rhombohedral sodium hexafluoroarsenate(V) (NaAsF₆) (R3) | r2SCAN meta-GGA | enthalpy of formation -2.54 eV atom⁻¹
sulvanite copper niobium sulfide (P4̄3m) | the Bethe-Salpeter equation (on r²SCAN's bands) | BSE binding energy of the lowest singlet exciton 0.416 eV | energy of the first non-dark singlet exciton relative to the lowest singlet 79 meV | singlet–triplet energy gap ΔE_ST 174.4 meV
orthorhombic MgTcB₄ (Pmmm) | r2SCAN meta-GGA | enthalpy of formation -0.26 eV atom⁻¹
triclinic SrGa₂AsH₂ (P1) | DD-RSH-CAM with spin-orbit coupling | computed E_gap 1.46 eV
tetragonal PrAcO₂Te (P4/nmm), temperature: 300 | r2SCAN meta-GGA | max. principal κ_L (300 K, BTE, r2SCAN) 8.77 W/(m·K) | κ_L (avg., isotopically pure, 300 K, r2SCAN-BTE) 6.67 W/(m·K) | τ_4ph⁻¹/τ_tot⁻¹ for heat-carrying modes (r2SCAN-BTE, T = 300 K) 13 % | mean free path above which phonons carry half of the heat at room temperature (Boltzmann transport, r²SCAN) 19.4 nm
SrGaSi (P-6m2) | r2SCAN meta-GGA | flat-surface absorptance averaged over the solar spectrum 57 % | Q_LSP (−ε′/ε″) at 800 nm 0.00 | reflectivity R(λ = 800 nm) 31 % | light transmittance τ_v of a layer of thickness 10 nm under daylight illumination 37 % | variation of reflectance R with polarisation at 800 nm 22 points
monoclinic niobium dioxide fluoride (NbO₂F) (Cc) | HSE06 hybrid DFT | computed E_gap 4.01 eV; vs lab value: NbO2F (alloy, Pm-3m): band gap = 3.29 eV (UV-vis diffuse reflectance)
Hg6(B3O6)(BO3) (R3) | r2SCAN meta-GGA | signed distance to the hull of all other phases (positive above) 29 meV per atom